Relaxed structures from a DFT study of interstitial Fe in AlN (P63mc)

They can include metastable forms and reference structures, such as a clean host or a free molecule. Learned potentials proposed many of the starting structures, and made any amorphous part.

A periodic cell (Al32FeN32, charge -3, net moment 1 μB), relaxed in HSE06 with forces of up to 0.17 eV/Å left:
65
Lattice="7.7677 2.6908 -4.9791 -1.5535 8.0724 -4.9791 7.7677 2.6908 4.9791" pbc="T T T"
Fe 6.261 10.754 -8.352
N 4.634 9.828 -7.46
Al 3.067 8.956 -7.365
N 7.829 9.83 -7.376
Al 6.229 8.818 -7.287
N 7.78 6.165 -5.542
N 4.609 6.277 -5.547
N 3.006 8.914 -5.484
N 9.464 8.888 -5.467
N 10.985 11.708 -5.537
N 6.222 8.837 -5.397
Al 4.619 9.833 -5.153
Al 7.831 9.829 -5.173
Al 7.771 4.22 -5.108
Al 12.661 12.695 -5.093
Al 6.225 7.05 -4.954
Al 9.307 7.115 -4.93
Al 3.046 7.165 -4.924
Al 10.922 9.91 -4.93
N 7.803 9.844 -3.219
N 4.646 9.86 -3.216
N 4.621 4.509 -3.076
N 6.218 7.079 -3.109
N 12.333 7.234 -3.112
N 13.969 9.808 -3.05
N 1.558 4.48 -3.03
N 10.929 4.529 -3.048
N 3.116 7.178 -3.03
N 9.3 7.179 -3.036
N 10.861 9.884 -3.036
Al 6.219 8.944 -2.756
Al 3.102 3.576 -2.463
Al 4.67 6.29 -2.463
Al 10.861 6.309 -2.458
Al 3.173 9 -2.485
Al 9.281 8.993 -2.481
Al 12.397 8.972 -2.459
N 7.786 4.528 -2.437
Al 1.616 6.244 -2.366
Al 7.761 6.322 -2.38
Al 6.109 3.648 -2.336
Al 9.468 3.655 -2.31
N 1.636 0.956 -0.939
N 13.861 6.348 -0.9
N 6.203 8.871 -0.922
N 3.093 3.563 -0.572
N 4.676 6.301 -0.572
N 10.852 6.328 -0.569
N 7.767 6.4 -0.5
N 9.245 9.017 -0.542
N 6.124 3.633 -0.441
N 9.448 3.644 -0.414
Al 7.776 4.536 -0.19
Al 7.554 9.996 -0.149
Al 3.03 1.754 -0.002
Al 4.59 4.524 0.023
Al 10.993 4.541 0.024
Al 12.447 7.167 -0.032
Al 6.21 7.259 -0.002
Al 9.303 7.238 0.056
N 7.763 4.505 1.756
N 10.962 4.534 1.867
Al 6.182 3.608 2.241
Al 9.346 3.599 2.209
Al 7.774 6.211 2.487

A periodic cell (Al32FeN32, charge -2, net moment 2 μB), relaxed in HSE06 with forces of up to 0.11 eV/Å left:
65
Lattice="7.7677 2.6908 -4.9791 -1.5535 8.0724 -4.9791 7.7677 2.6908 4.9791" pbc="T T T"
Fe 6.313 10.706 -8.376
N 7.911 9.789 -7.99
N 4.564 9.783 -7.936
Al 3.067 8.948 -7.437
Al 6.195 8.845 -7.339
N 7.767 6.216 -5.57
N 4.621 6.302 -5.575
N 10.929 11.692 -5.57
N 6.228 8.908 -5.484
N 9.362 8.946 -5.543
N 3.082 8.959 -5.538
Al 7.721 4.293 -4.967
Al 6.224 7.099 -4.969
Al 9.301 7.142 -4.977
Al 3.068 7.182 -4.962
Al 4.651 9.855 -5.025
Al 7.794 9.852 -5.008
Al 10.894 9.901 -4.977
Al 12.571 12.694 -4.967
N 1.566 4.457 -3.066
N 4.642 4.496 -3.097
N 10.917 4.521 -3.074
N 3.138 7.179 -3.066
N 6.211 7.155 -3.105
N 9.312 7.2 -3.081
N 12.367 7.212 -3.133
N 13.972 9.813 -3.074
N 4.658 9.877 -3.141
N 7.768 9.866 -3.118
N 10.849 9.863 -3.081
N 7.794 4.61 -2.958
Al 6.203 8.957 -2.575
Al 3.113 3.57 -2.492
Al 1.613 6.245 -2.459
Al 4.679 6.283 -2.492
Al 7.767 6.323 -2.458
Al 10.858 6.306 -2.491
Al 3.145 8.985 -2.481
Al 9.302 8.981 -2.49
Al 12.396 8.971 -2.491
Al 6.173 3.612 -2.444
Al 9.421 3.665 -2.361
N 13.834 6.364 -0.786
N 1.636 0.957 -0.737
N 6.204 8.868 -0.738
N 3.105 3.591 -0.599
N 6.185 3.605 -0.553
N 4.657 6.279 -0.599
N 7.765 6.305 -0.56
N 10.835 6.302 -0.595
N 9.294 8.985 -0.596
N 9.381 3.606 -0.505
Al 7.669 9.924 -0.055
Al 3.095 1.798 -0.007
Al 4.627 4.504 -0.014
Al 7.774 4.499 -0.046
Al 10.946 4.515 0.01
Al 6.205 7.185 -0.008
Al 9.296 7.206 0.017
Al 12.395 7.195 -0.036
N 7.757 4.483 1.839
N 10.891 4.498 1.874
Al 6.17 3.614 2.376
Al 9.326 3.604 2.405
Al 7.773 6.239 2.498

A periodic cell (Al32FeN32, charge +3, net moment 5 μB), relaxed in HSE06 with forces of up to 0.33 eV/Å left:
65
Lattice="7.7677 2.6908 -4.9791 -1.5535 8.0724 -4.9791 7.7677 2.6908 4.9791" pbc="T T T"
Fe 6.221 10.758 -8.889
N 4.703 9.893 -8.081
N 7.723 9.891 -8.076
Al 3.097 8.951 -7.45
Al 6.209 8.832 -7.323
N 4.703 6.262 -5.552
N 7.766 6.396 -5.607
N 3.113 8.967 -5.559
N 9.301 8.98 -5.571
N 10.771 11.601 -5.608
N 6.202 8.981 -5.49
Al 7.772 4.665 -5.202
Al 12.273 12.462 -5.203
Al 3.16 7.163 -4.982
Al 9.339 7.199 -4.975
Al 10.862 9.838 -4.976
Al 4.664 4.481 -4.95
Al 6.203 7.184 -4.925
Al 4.639 9.869 -4.922
Al 7.774 9.861 -4.926
N 7.765 4.433 -3.102
N 1.554 4.501 -3.094
N 4.633 4.5 -3.057
N 10.883 4.495 -3.079
N 9.328 7.144 -3.084
N 3.092 7.165 -3.094
N 10.905 9.874 -3.084
N 13.976 9.852 -3.079
N 6.218 7.163 -3.039
N 12.433 7.172 -3.045
N 4.653 9.856 -3.016
N 7.792 9.851 -3.017
Al 3.086 3.596 -2.467
Al 1.571 6.268 -2.486
Al 4.642 6.291 -2.467
Al 7.777 6.295 -2.471
Al 10.892 6.279 -2.47
Al 3.08 8.939 -2.527
Al 9.381 8.933 -2.535
Al 6.221 8.96 -2.5
Al 12.435 8.952 -2.47
Al 6.088 3.659 -2.346
Al 9.436 3.659 -2.344
N 1.517 0.866 -0.553
N 3.1 3.585 -0.576
N 10.909 6.249 -0.573
N 4.658 6.285 -0.576
N 7.772 6.272 -0.58
N 9.439 8.9 -0.641
N 6.222 9.015 -0.553
N 6.199 3.595 -0.511
N 9.303 3.591 -0.511
N 14.033 6.248 -0.545
Al 7.938 9.767 -0.238
Al 3.112 1.801 0.011
Al 4.63 4.501 0.046
Al 9.358 7.134 -0.003
Al 6.209 7.166 0.011
Al 7.753 4.5 0.057
Al 10.861 4.488 0.054
N 10.886 4.486 1.94
N 7.772 4.494 1.963
Al 6.211 3.588 2.484
Al 9.332 3.584 2.479
Al 7.779 6.315 2.452

A periodic cell (Al32FeN32, charge +4, net moment 2 μB), relaxed in DD-RSH-CAM with forces of up to 0.11 eV/Å left:
65
Lattice="7.7677 2.6908 -4.9791 -1.5535 8.0724 -4.9791 7.7677 2.6908 4.9791" pbc="T T T"
Fe 6.236 10.751 -9.158
N 4.745 9.925 -8.129
N 7.651 9.934 -8.138
Al 6.192 8.87 -7.354
N 7.764 6.434 -5.613
N 3.11 8.967 -5.564
N 9.287 8.989 -5.586
N 10.739 11.586 -5.613
N 4.721 6.254 -5.548
N 6.189 8.998 -5.512
Al 7.779 4.741 -5.158
Al 12.212 12.42 -5.158
Al 3.177 7.155 -4.986
Al 9.339 7.214 -4.978
Al 10.85 9.832 -4.978
Al 4.655 4.488 -4.917
Al 6.2 7.215 -4.935
Al 4.638 9.882 -4.928
Al 7.759 9.872 -4.938
N 7.759 4.382 -3.15
N 1.552 4.504 -3.101
N 10.872 4.491 -3.072
N 9.332 7.144 -3.087
N 3.09 7.168 -3.101
N 10.908 9.873 -3.087
N 13.976 9.866 -3.072
N 4.641 4.497 -3.042
N 6.216 7.181 -3.035
N 12.446 7.166 -3.034
N 4.646 9.856 -3.011
N 7.79 9.854 -3.018
Al 0.006 3.639 -2.528
Al 3.092 3.596 -2.463
Al 1.595 6.255 -2.488
Al 4.646 6.289 -2.463
Al 7.775 6.33 -2.468
Al 10.9 6.275 -2.468
Al 3.066 8.939 -2.528
Al 9.383 8.934 -2.538
Al 6.216 8.982 -2.51
Al 12.444 8.95 -2.467
Al 10.834 11.629 -2.468
Al 6.122 3.641 -2.378
Al 9.397 3.657 -2.375
N 9.459 8.89 -0.651
N 3.091 3.588 -0.573
N 10.926 6.239 -0.569
N 4.653 6.293 -0.573
N 7.771 6.278 -0.584
N 1.48 0.856 -0.512
N 6.197 3.598 -0.53
N 9.284 3.596 -0.533
N 14.086 6.219 -0.489
N 6.213 9.054 -0.512
Al 7.983 9.742 -0.213
Al 3.121 1.817 0.035
Al 4.638 4.498 0.04
Al 10.834 4.478 0.044
Al 9.374 7.125 -0.006
Al 6.202 7.153 0.035
Al 7.743 4.497 0.051
N 10.872 4.481 1.944
N 7.769 4.503 1.968
Al 6.225 3.582 2.475
Al 9.312 3.58 2.469

A periodic cell (Al32FeN32, charge +1, net moment 3 μB), relaxed in DD-RSH-CAM:
65
Lattice="7.7677 2.6908 -4.9791 -1.5535 8.0724 -4.9791 7.7677 2.6908 4.9791" pbc="T T T"
Fe 6.217 10.76 -9.014
N 4.625 9.849 -8.03
N 7.805 9.844 -8.031
Al 6.213 8.899 -7.398
Al 3.095 8.955 -7.44
N 4.69 6.272 -5.555
N 7.77 6.365 -5.597
N 9.321 8.968 -5.55
N 10.8 11.613 -5.597
N 3.107 8.959 -5.542
N 6.207 8.978 -5.53
Al 7.769 4.64 -5.076
Al 12.293 12.477 -5.076
Al 4.662 4.483 -4.96
Al 3.146 7.163 -4.969
Al 9.337 7.19 -4.967
Al 10.869 9.843 -4.967
Al 4.65 9.87 -4.952
Al 7.771 9.863 -4.955
Al 6.209 7.194 -4.947
N 1.565 4.484 -3.078
N 4.646 4.492 -3.063
N 7.764 4.523 -3.051
N 10.881 4.492 -3.074
N 3.113 7.164 -3.078
N 6.217 7.177 -3.057
N 9.328 7.165 -3.074
N 12.426 7.175 -3.059
N 10.887 9.864 -3.074
N 13.978 9.856 -3.074
N 4.655 9.862 -3.047
N 7.779 9.859 -3.05
Al 3.103 3.584 -2.473
Al 1.575 6.265 -2.469
Al 4.661 6.282 -2.473
Al 7.773 6.295 -2.461
Al 10.884 6.277 -2.475
Al 3.092 8.95 -2.514
Al 6.218 8.968 -2.484
Al 9.351 8.951 -2.514
Al 12.433 8.961 -2.475
Al 6.151 3.623 -2.417
Al 9.38 3.622 -2.419
N 1.552 0.89 -0.573
N 3.107 3.585 -0.576
N 9.309 3.588 -0.551
N 4.662 6.278 -0.576
N 7.776 6.282 -0.563
N 10.894 6.255 -0.576
N 13.99 6.273 -0.571
N 9.407 8.919 -0.62
N 6.218 8.973 -0.573
N 6.204 3.593 -0.548
Al 7.911 9.783 -0.098
Al 3.109 1.796 0.013
Al 4.648 4.491 0.028
Al 7.759 4.49 0.028
Al 10.856 4.478 0.032
Al 9.351 7.146 0.01
Al 6.212 7.171 0.012
N 7.768 4.489 1.932
N 10.874 4.48 1.922
Al 6.21 3.589 2.496
Al 9.324 3.584 2.495
Al 7.776 6.3 2.464

A periodic cell (Al32FeN32, net moment 2 μB), relaxed in DD-RSH-CAM:
65
Lattice="7.7677 2.6908 -4.9791 -1.5535 8.0724 -4.9791 7.7677 2.6908 4.9791" pbc="T T T"
N 4.533 9.801 -8.112
N 7.896 9.793 -8.114
Al 6.21 8.991 -7.401
N 4.685 6.271 -5.558
N 7.772 6.363 -5.619
N 9.324 8.968 -5.562
N 10.803 11.615 -5.618
N 3.097 8.958 -5.547
N 6.203 8.977 -5.522
Al 7.764 4.628 -5.062
Al 12.303 12.489 -5.062
Al 3.139 7.16 -4.973
Al 6.213 7.191 -4.962
Al 9.331 7.188 -4.976
Al 4.644 9.872 -4.956
Al 7.768 9.866 -4.962
Al 10.87 9.852 -4.976
Al 4.67 4.479 -4.947
Fe 7.769 2.691 -3.876
N 1.589 4.466 -3.085
N 10.855 4.481 -3.064
N 7.76 4.629 -3.133
N 3.141 7.155 -3.084
N 6.215 7.204 -3.066
N 9.331 7.182 -3.084
N 12.42 7.181 -3.063
N 4.641 9.871 -3.057
N 7.77 9.866 -3.059
N 10.874 9.856 -3.083
N 13.975 9.886 -3.064
N 4.671 4.479 -3.047
Al 3.124 3.568 -2.477
Al 1.603 6.251 -2.489
Al 4.686 6.274 -2.476
Al 7.77 6.326 -2.478
Al 10.873 6.272 -2.481
Al 3.077 8.946 -2.522
Al 6.205 8.983 -2.485
Al 9.343 8.957 -2.521
Al 12.433 8.975 -2.481
Al 10.836 11.635 -2.477
Al 6.229 3.58 -2.42
Al 9.301 3.581 -2.422
N 1.547 0.894 -0.582
N 3.106 3.583 -0.576
N 4.665 6.282 -0.576
N 7.773 6.294 -0.568
N 10.894 6.262 -0.579
N 13.984 6.278 -0.579
N 9.399 8.925 -0.641
N 6.213 8.978 -0.582
N 6.199 3.597 -0.54
N 9.309 3.594 -0.542
Al 7.894 9.794 -0.082
Al 3.094 1.79 0.025
Al 4.647 4.493 0.023
Al 7.755 4.497 0.023
Al 10.861 4.479 0.018
Al 6.211 7.19 0.024
Al 9.351 7.156 0.005
N 7.753 4.5 1.923
N 10.851 4.47 1.913
Al 6.202 3.595 2.497
Al 9.305 3.59 2.495
Al 7.773 6.317 2.456

A periodic cell (Al32FeN32, charge -1, net moment 1 μB), relaxed in DD-RSH-CAM with forces of up to 0.21 eV/Å left:
65
Lattice="7.7677 2.6908 -4.9791 -1.5535 8.0724 -4.9791 7.7677 2.6908 4.9791" pbc="T T T"
Fe 6.319 10.702 -8.568
N 4.559 9.776 -8.024
Al 6.188 8.919 -7.344
N 4.651 6.298 -5.567
N 7.76 6.269 -5.586
N 9.336 8.962 -5.557
N 10.879 11.672 -5.586
N 6.218 8.936 -5.484
N 3.082 8.962 -5.542
Al 7.67 4.443 -5.016
Al 6.218 7.142 -4.951
Al 3.114 7.177 -4.965
Al 9.307 7.156 -4.985
Al 4.646 9.864 -4.986
Al 7.778 9.861 -4.969
Al 10.885 9.889 -4.984
Al 12.415 12.663 -5.017
N 0.186 7.072 -3.158
N 1.583 4.453 -3.072
N 4.667 4.481 -3.076
N 10.881 4.499 -3.058
N 3.151 7.166 -3.072
N 6.218 7.188 -3.068
N 9.32 7.188 -3.095
N 12.369 7.21 -3.127
N 4.649 9.873 -3.1
N 7.77 9.865 -3.071
N 10.864 9.862 -3.095
N 13.973 9.855 -3.058
N 7.796 4.617 -3.044
Al 3.124 3.565 -2.485
Al 1.618 6.242 -2.479
Al 4.69 6.276 -2.485
Al 7.775 6.324 -2.468
Al 10.862 6.289 -2.489
Al 3.11 8.97 -2.495
Al 6.2 8.98 -2.508
Al 9.339 8.959 -2.53
Al 12.413 8.976 -2.489
Al 10.838 11.631 -2.467
Al 6.223 3.583 -2.436
Al 9.354 3.635 -2.366
N 13.837 6.362 -0.764
N 1.563 0.889 -0.622
N 3.097 3.577 -0.592
N 4.665 6.294 -0.592
N 7.762 6.304 -0.563
N 10.853 6.278 -0.587
N 9.386 8.932 -0.648
N 6.227 8.967 -0.621
N 6.191 3.602 -0.547
N 9.352 3.602 -0.505
Al 7.864 9.812 -0.108
Al 3.079 1.785 0.019
Al 4.627 4.504 -0.013
Al 7.763 4.499 -0.007
Al 10.906 4.499 0.028
Al 6.208 7.205 0.019
Al 9.324 7.169 0.014
Al 12.391 7.197 -0.016
N 7.756 4.493 1.879
N 10.866 4.476 1.911
Al 6.161 3.619 2.392
Al 9.305 3.596 2.471
Al 7.769 6.277 2.485

A periodic cell (Al32FeN32, charge -2), relaxed in DD-RSH-CAM with forces of up to 0.12 eV/Å left:
65
Lattice="7.7677 2.6908 -4.9791 -1.5535 8.0724 -4.9791 7.7677 2.6908 4.9791" pbc="T T T"
Fe 6.231 10.742 -8.263
N 4.534 9.825 -7.938
N 7.908 9.815 -7.929
Al 6.227 8.818 -7.419
N 7.773 6.218 -5.566
N 4.628 6.292 -5.582
N 9.366 8.944 -5.551
N 3.091 8.958 -5.555
N 10.929 11.686 -5.565
N 6.228 8.916 -5.538
Al 6.224 7.115 -4.983
Al 9.307 7.148 -4.977
Al 3.068 7.181 -4.969
Al 4.657 9.852 -5.033
Al 7.795 9.852 -5.034
Al 10.892 9.893 -4.976
Al 7.765 4.296 -4.925
Al -0.162 7.258 -4.927
Al 12.595 12.645 -4.926
N 1.56 4.459 -3.072
N 4.603 4.521 -3.11
N 10.942 4.532 -3.097
N 3.141 7.186 -3.073
N 6.211 7.167 -3.115
N 9.317 7.207 -3.078
N 12.39 7.199 -3.109
N 13.977 9.785 -3.1
N 4.668 9.876 -3.142
N 7.768 9.867 -3.14
N 10.845 9.858 -3.077
N 7.765 4.609 -2.961
Al 6.214 8.961 -2.573
Al 3.098 3.57 -2.499
Al 1.61 6.253 -2.466
Al 4.674 6.298 -2.499
Al 7.767 6.322 -2.473
Al 10.862 6.308 -2.493
Al 3.155 8.986 -2.481
Al 9.29 8.988 -2.472
Al 12.398 8.968 -2.495
Al 10.833 11.644 -2.472
Al 6.097 3.658 -2.436
Al 9.461 3.657 -2.427
N 1.628 0.939 -0.722
N 13.892 6.328 -0.725
N 6.212 8.872 -0.74
N 3.11 3.591 -0.601
N 6.185 3.607 -0.553
N 9.374 3.606 -0.551
N 4.658 6.272 -0.602
N 7.771 6.295 -0.577
N 10.847 6.3 -0.6
N 9.273 8.995 -0.571
Al 3.103 1.794 -0.027
Al 4.633 4.5 0.002
Al 7.779 4.495 -0.047
Al 10.933 4.507 0.002
Al 6.212 7.175 -0.032
Al 9.297 7.206 0.011
Al 12.412 7.185 -0.042
N 7.762 4.474 1.843
N 10.872 4.492 1.871
Al 6.191 3.6 2.416
Al 9.323 3.59 2.418
Al 7.779 6.23 2.498

A periodic cell (Al32FeN32, charge -2, net moment 2 μB), relaxed in DD-RSH-CAM with forces of up to 0.23 eV/Å left:
65
Lattice="7.7677 2.6908 -4.9791 -1.5535 8.0724 -4.9791 7.7677 2.6908 4.9791" pbc="T T T"
N 4.506 9.86 -7.828
N 7.969 9.907 -7.821
Al 6.209 8.902 -7.453
Al 3.038 8.95 -7.41
N 7.777 6.224 -5.589
N 4.614 6.293 -5.583
N 6.23 8.922 -5.551
N 10.941 11.678 -5.556
N 3.066 8.936 -5.522
N 9.391 8.922 -5.526
Al 7.753 4.334 -5.076
Al 4.644 9.841 -5.059
Al 7.81 9.844 -5.058
Al 6.217 7.114 -5.019
Al 9.312 7.14 -4.963
Al 3.052 7.167 -4.952
Al 10.9 9.889 -4.963
Al 12.644 12.612 -4.985
Fe 7.799 2.771 -3.415
N 6.219 7.121 -3.164
N 4.663 9.871 -3.168
N 7.772 9.86 -3.162
N 1.555 4.473 -3.067
N 4.615 4.507 -3.091
N 10.939 4.535 -3.066
N 3.153 7.179 -3.064
N 9.314 7.193 -3.066
N 12.375 7.212 -3.111
N 13.97 9.824 -3.093
N 10.845 9.868 -3.064
N 7.799 4.589 -2.934
Al 6.212 8.932 -2.657
Al 3.092 3.573 -2.485
Al 4.683 6.291 -2.499
Al 7.764 6.319 -2.465
Al 10.867 6.31 -2.477
Al 3.165 8.982 -2.48
Al 9.284 8.982 -2.478
Al 12.397 8.976 -2.49
Al 6.076 3.621 -2.361
Al 1.635 6.259 -2.435
Al 9.498 3.642 -2.328
N 6.202 8.796 -0.858
N 13.857 6.335 -0.761
N 1.643 0.935 -0.744
N 3.106 3.579 -0.59
N 4.658 6.262 -0.6
N 7.772 6.289 -0.566
N 10.844 6.301 -0.584
N 9.254 8.987 -0.569
N 6.182 3.616 -0.509
N 9.385 3.62 -0.485
Al 3.096 1.783 -0.001
Al 4.619 4.502 0.014
Al 7.782 4.498 -0.03
Al 10.957 4.513 0.024
Al 6.209 7.167 -0.036
Al 9.295 7.204 0.017
Al 12.407 7.188 -0.033
Al 7.563 9.894 -0.019
N 7.756 4.482 1.856
N 10.878 4.502 1.88
Al 6.175 3.596 2.386
Al 9.328 3.585 2.394
Al 7.77 6.251 2.478

A periodic cell (Al32FeN32, charge -3, net moment 1 μB), relaxed in DD-RSH-CAM with forces of up to 0.13 eV/Å left:
65
Lattice="7.7677 2.6908 -4.9791 -1.5535 8.0724 -4.9791 7.7677 2.6908 4.9791" pbc="T T T"
Fe 6.31 10.757 -8.463
Al 3.073 8.972 -7.33
N 4.652 9.865 -7.315
Al 6.219 8.838 -7.221
N 7.807 9.85 -7.202
N 7.777 6.189 -5.596
N 10.984 11.702 -5.566
N 4.611 6.266 -5.536
N 2.967 8.903 -5.454
N 9.492 8.871 -5.442
Al 7.778 4.273 -5.304
N 6.201 8.819 -5.324
Al 12.64 12.67 -5.278
Al 7.84 9.822 -5.178
Al 4.585 9.827 -5.138
Al 6.224 7.028 -4.952
Al 9.305 7.097 -4.932
Al 3.043 7.153 -4.932
Al 10.936 9.915 -4.928
N 4.629 9.85 -3.209
N 7.822 9.826 -3.234
N 6.227 7.03 -3.115
N 12.3 7.257 -3.108
N 1.57 4.506 -3.04
N 4.656 4.487 -3.048
N 10.919 4.533 -2.997
N 9.288 7.141 -3.042
N 3.103 7.159 -3.036
N 13.954 9.837 -3.026
N 10.882 9.912 -3.04
Al 6.224 8.917 -2.853
Al 3.107 3.579 -2.451
Al 4.67 6.279 -2.456
Al 3.154 8.986 -2.511
Al 9.313 8.972 -2.541
Al 10.862 6.311 -2.44
Al 12.395 8.978 -2.446
N 7.769 4.487 -2.265
Al 1.605 6.253 -2.337
Al 7.756 6.301 -2.348
Al 6.114 3.641 -2.208
Al 9.465 3.663 -2.225
N 1.624 0.931 -1.035
N 13.851 6.352 -0.957
N 6.214 8.876 -1.011
N 3.075 3.536 -0.561
N 4.686 6.317 -0.567
N 10.866 6.333 -0.553
N 9.283 8.993 -0.615
N 7.763 6.434 -0.473
N 6.089 3.644 -0.334
N 9.463 3.667 -0.323
Al 7.621 9.95 -0.333
Al 7.763 4.559 -0.18
Al 2.963 1.713 0.032
Al 4.547 4.541 0.04
Al 11.02 4.555 0.036
Al 9.315 7.245 0.047
Al 12.46 7.162 -0.022
Al 6.212 7.31 0.012
N 7.757 4.529 1.76
N 11.001 4.552 1.868
Al 9.365 3.603 2.104
Al 6.158 3.62 2.167
Al 7.771 6.249 2.441

A periodic cell (Al32FeN32, charge -4), relaxed in DD-RSH-CAM with forces of up to 0.14 eV/Å left:
65
Lattice="7.7677 2.6908 -4.9791 -1.5535 8.0724 -4.9791 7.7677 2.6908 4.9791" pbc="T T T"
Fe 6.262 10.749 -8.36
Al 6.233 8.831 -7.279
Al 3.074 8.967 -7.334
N 4.654 9.839 -7.255
N 7.816 9.843 -7.205
N 7.784 6.162 -5.562
N 10.992 11.707 -5.556
N 4.607 6.261 -5.539
N 2.96 8.899 -5.463
N 9.497 8.869 -5.449
N 6.225 8.803 -5.347
Al 7.767 4.209 -5.162
Al 4.606 9.833 -5.207
Al 7.838 9.826 -5.204
Al 12.673 12.701 -5.157
Al 6.229 7.026 -4.958
Al 9.304 7.101 -4.927
Al 3.041 7.157 -4.924
Al 10.932 9.919 -4.926
N 7.823 9.832 -3.253
N 4.635 9.854 -3.256
N 4.62 4.509 -3.054
N 6.223 7.04 -3.116
N 12.306 7.249 -3.12
N 1.557 4.493 -3.029
N 10.928 4.534 -3.019
N 3.105 7.172 -3.029
N 9.294 7.159 -3.032
N 13.965 9.807 -3.027
N 10.875 9.901 -3.032
Al 6.222 8.938 -2.848
Al 3.101 3.579 -2.451
Al 4.667 6.29 -2.453
Al 3.176 9.007 -2.506
Al 9.287 8.99 -2.501
Al 12.4 8.969 -2.45
Al 7.756 6.309 -2.353
Al 10.865 6.307 -2.449
Al 6.125 3.642 -2.327
Al 9.459 3.648 -2.296
N 7.791 4.505 -2.259
Al 1.606 6.251 -2.341
N 1.604 0.935 -1.024
N 13.869 6.343 -0.979
N 6.205 8.903 -1.016
N 3.075 3.541 -0.564
N 4.685 6.327 -0.566
N 10.866 6.338 -0.559
N 9.261 9.006 -0.571
N 7.759 6.444 -0.483
N 6.091 3.657 -0.398
N 9.476 3.662 -0.361
Al 7.77 4.55 -0.23
Al 7.554 9.991 -0.192
Al 2.963 1.711 0.013
Al 4.565 4.538 0.021
Al 11.016 4.55 0.022
Al 12.483 7.147 -0.026
Al 6.214 7.333 0.008
Al 9.307 7.246 0.055
N 7.764 4.518 1.721
N 10.996 4.549 1.863
Al 9.352 3.598 2.123
Al 6.177 3.611 2.162
Al 7.768 6.208 2.468

A periodic cell (Al32FeN32, charge -4), relaxed in DD-RSH-CAM:
65
Lattice="7.7677 2.6908 -4.9791 -1.5535 8.0724 -4.9791 7.7677 2.6908 4.9791" pbc="T T T"
Fe 6.246 10.753 -8.507
Al 3.072 8.97 -7.31
Al 6.225 8.847 -7.232
N 4.649 9.841 -7.195
N 7.819 9.84 -7.196
N 7.788 6.184 -5.594
N 10.971 11.693 -5.591
N 4.611 6.254 -5.529
N 2.949 8.891 -5.433
N 9.508 8.863 -5.434
Al 7.767 4.241 -5.279
N 6.23 8.806 -5.307
Al 12.643 12.684 -5.274
Al 4.593 9.83 -5.189
Al 7.852 9.819 -5.19
Al 4.729 4.448 -4.979
Al 6.233 7.015 -4.956
Al 3.042 7.146 -4.921
Al 9.306 7.093 -4.922
Al 10.94 9.923 -4.922
N 4.627 9.847 -3.244
N 7.832 9.829 -3.244
N 6.228 7.026 -3.118
N 12.292 7.257 -3.119
N 1.567 4.501 -3.03
N 4.622 4.509 -3.022
N 10.907 4.53 -2.999
N 9.287 7.148 -3.029
N 3.102 7.159 -3.03
N 13.959 9.822 -3.004
N 10.882 9.912 -3.029
Al 6.224 8.923 -2.881
Al 3.153 8.993 -2.527
Al 9.306 8.98 -2.522
Al 3.103 3.576 -2.444
Al 4.671 6.29 -2.444
Al 10.862 6.307 -2.438
Al 12.399 8.971 -2.439
Al 6.129 3.638 -2.278
Al 1.611 6.248 -2.33
Al 7.752 6.31 -2.331
Al 9.437 3.643 -2.249
N 7.787 4.509 -2.213
N 1.633 0.949 -1.046
N 13.854 6.354 -1.008
N 6.209 8.876 -1.043
N 3.075 3.535 -0.557
N 4.691 6.334 -0.558
N 9.279 8.996 -0.602
N 10.872 6.337 -0.549
N 7.758 6.457 -0.455
N 6.087 3.662 -0.349
N 9.474 3.657 -0.323
Al 7.58 9.976 -0.319
Al 7.766 4.564 -0.21
Al 2.954 1.71 0.035
Al 4.551 4.549 0.027
Al 11.027 4.552 0.024
Al 6.211 7.349 0.032
Al 9.316 7.25 0.058
N 7.768 4.528 1.735
N 11.012 4.551 1.861
Al 6.166 3.617 2.125
Al 9.367 3.604 2.093
Al 7.771 6.232 2.45

A periodic cell (Al32FeN32, charge +4, net moment 4 μB), relaxed in DD-RSH-CAM:
65
Lattice="7.7677 2.6908 -4.9791 -1.5535 8.0724 -4.9791 7.7677 2.6908 4.9791" pbc="T T T"
N 4.703 9.899 -8.085
N 7.715 9.897 -8.088
Al 3.105 8.966 -7.459
Al 6.208 8.851 -7.334
N 7.766 6.411 -5.616
N 3.11 8.966 -5.556
N 9.299 8.983 -5.569
N 10.759 11.596 -5.615
N 4.707 6.259 -5.545
N 6.196 8.986 -5.495
Al 7.775 4.688 -5.218
Al 12.257 12.45 -5.225
Al 4.671 4.479 -4.952
Al 3.16 7.164 -4.995
Al 9.329 7.208 -4.987
Al 10.852 9.844 -4.988
Al 6.207 7.198 -4.933
Al 4.64 9.873 -4.924
Al 7.764 9.869 -4.934
Fe 7.762 2.692 -3.99
N 7.76 4.433 -3.108
N 1.555 4.504 -3.093
N 10.876 4.497 -3.078
N 9.327 7.146 -3.082
N 3.092 7.165 -3.093
N 10.905 9.877 -3.081
N 13.972 9.86 -3.078
N 4.633 4.501 -3.042
N 6.215 7.167 -3.039
N 12.43 7.175 -3.032
N 4.648 9.856 -3.009
N 7.791 9.854 -3.021
Al 3.084 3.596 -2.481
Al 1.555 6.278 -2.499
Al 4.644 6.295 -2.481
Al 7.77 6.284 -2.479
Al 10.886 6.275 -2.483
Al 3.071 8.944 -2.54
Al 9.375 8.939 -2.548
Al 6.222 8.966 -2.504
Al 12.438 8.962 -2.483
Al 9.42 3.652 -2.356
Al 6.102 3.653 -2.349
N 1.508 0.864 -0.551
N 3.096 3.587 -0.566
N 10.915 6.248 -0.566
N 4.655 6.288 -0.566
N 7.773 6.278 -0.578
N 9.445 8.899 -0.646
N 6.22 9.025 -0.552
N 6.195 3.599 -0.507
N 9.298 3.596 -0.516
N 14.043 6.244 -0.536
Al 7.947 9.763 -0.242
Al 3.105 1.795 0.009
Al 4.634 4.5 0.034
Al 10.851 4.48 0.045
Al 9.357 7.136 -0.015
Al 6.213 7.177 0.01
Al 7.752 4.501 0.055
N 10.883 4.489 1.941
N 7.771 4.502 1.968
Al 7.773 6.323 2.44
Al 6.218 3.587 2.479
Al 9.327 3.583 2.476
